Ga6N5P (P3m1, trigonal), ε_biax = +2% in the (0001) plane | GGA-PBEsol | unit-cell edge length a 3.339 Å | lattice parameter c 16.13 Å | ρ_calc 5.537 g cm⁻³ | mean nearest-neighbour distance 1.984 Å | shortest Ga nearest-neighbour distance 1.945 Å | maximum distance from Ga to its first-shell neighbors 2.014 Å
TaVO4 (P-4m2, tetragonal) | r2SCAN meta-GGA | cell volume per atom 10.0 Å³/atom
Ti3C2Sn MAX phase (P63/mmc) | GGA-PBEsol | enthalpy of formation -0.89 eV atom⁻¹
BaMgS2O7 (Ama2) | r2SCAN meta-GGA (remark: doubtful) | enthalpy of formation -1.94 eV atom⁻¹
SnHfSr2O6 (Fm-3m, cubic) | GGA-PBE | enthalpy of formation -2.77 eV atom⁻¹
AuLuGe (P6_3mc, hexagonal), lattice fixed to that of ScAuGe | GGA-PBEsol (remark: doubtful) | D(E) averaged from about 0.2 eV below to about 0.2 eV above EF 0.154 states/eV per atom
HfSTe, sheet, +1.5% biaxial strain in its plane | HSE06@PBE | computed Eg^dir 1.530 eV
Y2ScGaN4 (P4mm) | GGA-PBEsol | computed Eg^dir 0.275 eV
Al2BN3 (P63mc) | DFT-LDA | computed band-gap energy 4.37 eV
CaCuP (P63/mmc), -3% uniaxial strain along [0001] | PET-OMAD-S (machine-learned potential) | total energy per atom referenced to zero strain 4.373 meV per atom | uniaxial stress σ (positive in tension) -2.632 GPa
TaS2, sheet, +2% biaxial strain in its plane | GGA-PBE | D(E) averaged from about 0.2 eV below to about 0.2 eV above EF 0.815 states/eV per atom | total energy per atom referenced to zero strain 12.57 meV per atom | average in-plane stress σ2D (+ tensile, − compressive) 2.925 N/m
Mg2SnGeO6 (R3), +1.5% shear strain between [0001] and [11-20] | SevenNet-0 (machine-learned potential) | total energy per atom referenced to zero strain 0.458 meV per atom | shearing stress (τ) 0.896 GPa
ordered In0.25Sc0.75N (Pmm2, orthorhombic) | r2SCAN meta-GGA | computed Eg^dir 1.852 eV
Ge2BC2 (I4/mmm, tetragonal) | GGA-PBE | cell volume per atom 12.7 Å³/atom
MnV3F14 (C2/m) | r2SCAN meta-GGA | largest local magnetic moment (spin contribution) 4.510 Bohr magnetons
Na6SiWO8 (P2, monoclinic) | DFT-LDA (remark: doubtful) | hole eff. mass (directional harmonic avg.) 2.734 m0
Zr2HF (P-4m2, tetragonal), at 6 gigapascals | GGA-PBE | cell volume per atom 13.8 Å³/atom
NiNa2Cl4 (I4_1/amd, tetragonal), ε_biax = +3% in the (001) plane | PET-OMat-S (machine-learned potential) | cell volume per atom 24.2 Å³/atom
NiCoGeSi (P2_1, monoclinic), ε_biax = -1.5% in the (100) plane | PW91 | electronic density of states at the Fermi level N(EF) 0.479 states/eV per atom
Cd3Mg4O7 (R-3m, rhombohedral), lattice fixed to that of Mg4Zn3O7 | GGA-PBE | computed Eg^dir 1.145 eV
orthorhombic ZnSiN2 (Pna2_1, orthorhombic), at 5 gigapascals | GGA-PBEsol (remark: doubtful) | hole eff. mass (directional harmonic avg.) 1.196 m0
CoMoB (Pnma, orthorhombic), ε_biax = +1% in the (010) plane | LAK | D(E) averaged from about 0.4 eV below to about 0.4 eV above EF 0.475 states/eV per atom
B2 TiZn (Pm-3m) | GGA-PBE | cell volume per atom 15.5 Å³/atom
WSiO4 (I4_1md, tetragonal) | GGA-PBEsol (remark: without LO-TO splitting) | ω_max(Γ) 910 1/cm
Y2Mg3As4 (P-43m, cubic), ε_biax = +0.75% in the (001) plane | GGA-PBE | computed Eg^dir 1.679 eV
high tridymite (SiO2), +1.6% [0001] uniaxial strain, lateral dimensions fixed | HSE06@PBE | computed Eg^dir 7.067 eV [lab value: unstrained SiO2 (P42/mnm): optical gap = 8.75 eV (single crystal, 290 K, optical absorption threshold)]
ordered Sn0.25Ge0.5Si0.25O2 (C2/m, monoclinic) | rigid-ion Morse (force field) | cell volume per atom 9.7 Å³/atom
Cr3PO7 (R3m, rhombohedral) | GGA-PBE | D(E) averaged from about 0.4 eV below to about 0.4 eV above EF 0.296 states/eV per atom | spin polarization near EF 99.61 % | largest local magnetic moment (spin contribution) 2.875 Bohr magnetons
CdCrSi (C2) | GGA-PBE (remark: doubtful: it includes the strain energy of another functional's geometry) | enthalpy of formation 0.26 eV atom⁻¹
Ag (Im-3m, cubic) | GGA-PBEsol | cell volume per atom 16.8 Å³/atom [lab value: Ag (Fm-3m): volume = 17.05 Å³/atom (293 K, diffraction)]
TiWO5 (I4mm) | DFT-LDA | unit-cell edge length a 5.103 Å | lattice parameter c 9.187 Å | ρ_calc 4.328 g cm⁻³
SnSi2 (C2/m, monoclinic), uniaxial [001] strain of +2% | GGA-PBEsol | cell volume per atom 24.1 Å³/atom